DFT results

[DFT-r2SCAN] orthorhombic Li₂NaAsS₄ (Pmn2₁): volume = 22 Å³/atom
[PBEsol+DMFT at 600 K with a fixed double counting, paramagnetic] KLiNiSe2 (I-4m2), double counting: fixed, kelvin: 600: paramagnet's gap by DMFT = 0.0 eV, mass enhancement by DMFT = 1.7, electronic heat capacity coefficient γ by DMFT, per formula unit = 18.0 mJ/(mol K²), paramagnet's largest lasting local moment along one axis by DMFT = 0.5 μB, largest instantaneous local moment along one axis by DMFT = 1.12 μB
[DFT-r2SCAN] NaNiCl4 (Fdd2): formation energy = -1.1 eV/atom
[r²SCAN with spin-orbit coupling] vacancy-ordered double perovskite Cs2PdBr6 (Fm-3m): band gap with spin-orbit coupling in r2SCAN = 0.69 eV; vs experimental value: band gap 1.6 eV
[DFT-PBE] rhombohedral Be₂Mg₅B₁₃ (R3̄m): net magnetic moment = 0.0 μB/atom
[r²SCAN+rVV10] Ag2ReICl5 (Imma): largest atomic moment = 1.69 μB, magnetisation = 0.00 T, lead of parallel spins over the best other order = -4 meV per magnetic atom
[DFT-r2SCAN] trigonal Sn₄PdCs₄ (P3): density = 4.55 g/cm³, cohesive energy = 2.45 eV/atom
[HSEsol] tetragonal AlGaNa₂Te₄ (I4̄2m): volume = 28 Å³/atom
[DFT-r2SCAN] rhombohedral CrLiS₂ (R3̄m): bulk modulus = 67 GPa
[PBEsol, Reuss's bound at 300 K] Cs4KF5 (R-3m): Reuss bulk modulus at 300 K by PBEsol = 22 GPa
[r²SCAN+U] orthorhombic MnBeCl₄ (Cmcm): density = 2.65 g/cm³, energy above competing phases = 50 meV/atom
[a Pourbaix diagram (r²SCAN, with tabulated energies of ions and oxides)] monoclinic Mn₂Na₂Si₂O₇ (C2), pH: 7: driving force to decompose in water at pH 7 and 0.6 V = 0.23 eV per atom, share of its atoms other than O and H that dissolve or leave as gas at pH 7 and 0.6 V = 100 %, volume of the solids with oxygen that it turns into at pH 7 and 0.6 V, over its own = 0.0
[DFT-r2SCAN] ZnMo3Se4 (P1): bulk modulus = 73 GPa
[DFT-r2SCAN] orthorhombic Ni₂MgH₅ (Cmmm): density = 4.36 g/cm³, energy above competing phases = 5 meV/atom, cohesive energy = 2.98 eV/atom, states at Fermi level = 0.18 per eV per atom
[DFT-r2SCAN] orthorhombic TiCoAgS₄ (Imma): volume = 18 Å³/atom
[r²SCAN+U, at 300 K with vibrations] tetragonal WCrAlO₆ (P4₂nm): volume at 300 K with vibrations by r2SCAN+U = 10.09 Å³ per atom